DFT results

Within LDA, L12 Pt3Ag is found to have a volume of 14.9 Å³ per atom. In the lab, Pt3Ag (Pm-3m) shows a volume of 14.83 Å³/atom (diffraction).